Simulation summary

QSGW gives hexagonal diamond Si ((112̄0) plane strained biaxially by -1%) a computed band gap of 0.8 eV. Experiment gives unstrained Si (4-layer polytype, P63/mmc) a band gap of 1.2 eV (optical transmission).

HSE06 hybrid DFT gives Heusler TiRu₂Al (Fm3̄m) a density of states within about 0.2 eV of the Fermi level of 0.695 states/eV per atom and a mean Fermi velocity of 4.083 10⁵ m/s.

PET-OMat-S (machine-learned potential) predicts that M'-GdTaO₄ ([010]–[100] shear strain: +4.5%) has an energy relative to the unstrained cell of 5.160 meV/atom and a shear stress of 2.811 GPa.

r2SCAN meta-GGA predicts that Sc2TaTi3Fe6 (I4mm) has a volume of 14 Å³ per atom.